Simulation summary

monoclinic tricadmium tellurate by DFT-PBEsol => electron effective mass m* 0.17 m_e
Cs2ZrBr3I3 (space group R3m), +3% isotropic strain within the (0001) plane by DFT-PBEsol (remark: doubtful) => electron effective mass m* 1.35 m_e
NaCuCl2 (space group P4/mmm) by r2SCAN+D3(BJ) => electron effective mass m* 0.32 m_e
GeSi6C7 (space group R3m) by GFN1-xTB (tight binding) => electron effective mass m* 0.69 m_e
silicon(IV) oxide (space group Ima2), +1.5% isotropic strain within the (100) plane by DFT-PBE => electron effective mass m* 1.83 m_e [observed: SiO2 (amorphous): electron mass 0.5 m_e (film, tunnelling effective mass, thermally grown thin oxide, Fowler-Nordheim tunnelling)]
Sr3Hf2SnO9 (space group P4/mmm), at 7.5 GPa by LAK => electron effective mass m* 0.45 m_e
indium(II) sulfide (space group P6_3/mmc), at the lattice parameters of InSe by PBE+D3(BJ) => electron effective mass m* 0.14 m_e [observed: unstrained InS (orthorhombic, Pnnm): electron mass 0.4 m_e]
BeY2P2S (space group P-6m2) by DFT (LDA) => electron effective mass m* 0.59 m_e
InGaAl2O6 (space group Cm) by r2SCAN+rVV10 => electron effective mass m* 0.30 m_e
Ga2S2Te (space group I41md), +2.4% biaxial strain in the (001) plane by r2SCAN+D3(BJ) => electron effective mass m* 0.46 m_e
3C-carborundum, uniaxial strain ε = +1.5% along [110] by DFT-PBE (remark: doubtful: the result may have an error that comes from the set-up or the analysis) => electron effective mass m* 0.30 m_e [observed: unstrained SiC (zincblende, F-43m): electron mass 0.31 m_e]
SrSnN2 (space group P4/nmm), under 20 GPa by revTPSS => electron effective mass m* 0.38 m_e
PbHgTe2 (space group R3m), biaxially strained by +3.6% in the (0001) plane, cell otherwise fixed by r2SCAN+D3(BJ) => electron effective mass m* 0.19 m_e
HfSnS4 (space group P3m1), shear strain of +2.25% between the [1-100] and [11-20] directions by r2SCAN+D3(BJ) => electron effective mass m* 0.56 m_e
YScInN3 (space group Imm2) by PW91 => electron effective mass m* 0.41 m_e
Sn3SiO8 (space group Cmmm), under 10 GPa by DFT (LDA) => electron effective mass m* 0.25 m_e
tricalcium diphosphide (space group P-3m1), uniaxial strain ε = +2% along [11-20] by AM05 => electron effective mass m* 0.50 m_e
Hf2Zr3O10 (space group R-3m), under 2.5 GPa by DFT-PBE => electron effective mass m* 1.03 m_e
InGaAl2S5O (space group P1), -1.5% isotropic strain within the (001) plane by DFT-PBEsol => electron effective mass m* 0.21 m_e
aluminium antimonate (space group P3_121) by DFT-PBEsol => electron effective mass m* 0.47 m_e
Ca2BiNbO6 (space group Pmm2) by DFT-PBEsol (remark: doubtful) => electron effective mass m* 2.26 m_e
Cd2SSe (space group P-4m2) by DFT-PBE => electron effective mass m* 0.08 m_e
lanthanum pyrosilicate (space group Fd-3m) by DFT-PBE => electron effective mass m* 0.34 m_e
CdHg2Zn2S5 (space group Imm2), +1.5% isotropic strain within the (010) plane by PBE+D3(BJ) => electron effective mass m* 0.08 m_e
CaPbTe2 (space group P4/mmm), +2.4% isotropic strain within the (001) plane by DFT-PBE => electron effective mass m* 0.15 m_e
ScGa2AlO6 (space group R3), -1.5% isotropic strain within the (0001) plane by DFT-PBE => electron effective mass m* 0.39 m_e
InGa3Al2N6 (space group Cm), -1% uniaxial strain along [010] by RPBE => electron effective mass m* 0.20 m_e
KBiHf2O6 (space group Amm2), under 10 GPa by DFT-PBEsol (remark: doubtful) => electron effective mass m* 1.00 m_e
Cd2ZnS3 (space group I-4m2), +3% uniaxial strain along [100] by DFT-r2SCAN => electron effective mass m* 0.16 m_e
Zr2SnSiO8 (space group Pmmm) by DFT-r2SCAN => electron effective mass m* 0.56 m_e
Ga3AlAs3Sb (space group Cm), -1.6% uniaxial strain along [001] by DFT-r2SCAN (remark: doubtful) => electron effective mass m* 0.08 m_e
InGaP2 (space group Pmn2_1), +2% strain along [100], no Poisson relaxation by DFT-PBEsol => electron effective mass m* 0.07 m_e [observed: InGaP2 (alloy, F-43m): electron mass 0.092 m_e (film, optically detected cyclotron resonance)]